Crystal; Space group; System; Functional; Remark; Result; experiment
SbGaPAs; Pm; -; PBE; -; theoretical energy band gap 0.00 eV; -
ordered Ge0.375Si0.625; Amm2, no. 38; (100) in-plane biaxial strain of +2%; PBEsol; -; lowest ω_opt(Γ) (< 0 if imaginary) 77.45 1/cm; -
pyrite-type MgF2; -; P = 10 GPa; r2SCAN; -; mean atomic volume 9.3 Å³/atom; MgF2 (P42/mnm) at ambient pressure: volume 10.88 Å³/atom (diffraction)
SrSc2TiO6; R32; -; LDA; -; ΔH_f -3.43 eV per atom; -
ordered Ge0.5Si0.5O2; P-6m2, no. 187; -; r2SCAN; doubtful; hole eff. mass (directional harmonic avg.) 1.856 m_0; -
Cu1 In1 O2; P4mm, no. 99; -; PBE; -; "cell length a 4.002 Å; mass per unit volume 6.622 g/cc; average nearest-neighbor distance ⟨d_NN⟩ 2.077 Å; minimum first-shell distance around Cu 2.014 Å; maximum first-shell bond length around copper 2.014 Å"; -
β-Sn3N4; -; -; r2SCAN; -; "G_VRH 38.36 GPa; VRH Young's modulus 104.5 GPa; elastic stiffness constant C11 165.4 GPa; elastic stiffness constant C12 112.9 GPa; elastic stiffness constant C13 77.95 GPa"; Sn3N4 (γ, spinel, Fd-3m): shear modulus 64 GPa (nanoindentation)
As1 Li1 Pb1; P4_2/mmc, no. 131; -; r2SCAN; -; lowest ω_opt(Γ) (< 0 if imaginary) -128.1 1/cm; -
O2 Pb1 Sn1; -; atomically thin sheet; PBEsol; -; "cell length a 4.085 Å; b lattice parameter 10.99 Å; average nearest-neighbor distance ⟨d_NN⟩ 2.209 Å; vertical height h between the lowest and highest atoms 2.407 Å"; -
Ge1 S1 Se1; -; atomically thin sheet; PW91; doubtful; VBM depth below vacuum 5.73 eV; -
Mg3 Pd1; Pm-3m, no. 221; -; LAK; -; bulk modulus 62 GPa; -
F2 H1 P1; P2_12_12_1, no. 19; (001) in-plane biaxial strain of -2.25%; vdW-DF-cx; -; theoretical E_g^dir 2.674 eV; -
As; -; atomically thin sheet; PBEsol; -; VBM depth below vacuum 4.14 eV; -
rock-salt PbTe; Fm-3m; +2.4% uniaxial strain along [001], other dimensions held; LDA; without LO-TO splitting; highest optical phonon frequency at Γ 46 1/cm; unstrained PbTe (rocksalt, Fm-3m): highest zone-centre phonon 31.46 cm⁻¹ (296 K, inelastic neutron scattering)
Cu2 Mg1 O4 Si1; P-3m1, no. 164; -; PBEsol; doubtful; density of states within about 0.2 eV of the Fermi energy 0.301 states/eV per atom; -
C6 Si5 Zr1; P3m1, no. 156; -; PBEsol; doubtful; "one-third of the trace of the high-frequency dielectric tensor 10.98; mean long-wavelength refractive index 3.313"; -
HfMoN2; P-6m2; at 15 GPa; r2SCAN; -; dilatation ΔV/V -4.339 %; -
Ga4As3P; P-43m; -; HSE06; -; theoretical E_g^dir 1.716 eV; Ga4As3P (alloy, F-43m): band gap 1.72 eV (film, photoluminescence)
N4 Pb1 Si2; Pm, no. 6; -; MACE-MPA-0 (machine-learned potential); -; "G_VRH 51.44 GPa; VRH Young's modulus 137.8 GPa"; -
ordered Hf0.5Zr0.25Ti0.25O2; P-42m, no. 111; under uniaxial strain of -3% in the [110] direction; PBEsol; -; "cell length a 5.006 Å; lattice constant c 5.062 Å; mass per unit volume 8.178 g/cc; average nearest-neighbor distance ⟨d_NN⟩ 1.980 Å; minimum first-shell distance around Hf 2.041 Å; maximum first-shell bond length around hafnium 2.363 Å"; -
PbTi2SnO6; R32; -; PBE; -; hole eff. mass (directional harmonic avg.) 0.496 m_0; -
Ba2 Hf1 O6 Pb1; P4/mmm, no. 123; -; LDA; without LO-TO splitting; highest optical phonon frequency at Γ 733 1/cm; -
Mn1 O2; P4_2nm, no. 102; ε = +1% along [110], all other strain components zero; PBE0; -; theoretical energy band gap 2.96 eV; unstrained Mn1 O2 (P42/mnm): band gap 0.26 eV (powder)
Ba3Zr2NbO9; P4/mmm; -; PBEsol; -; ΔH_f -3.27 eV per atom; -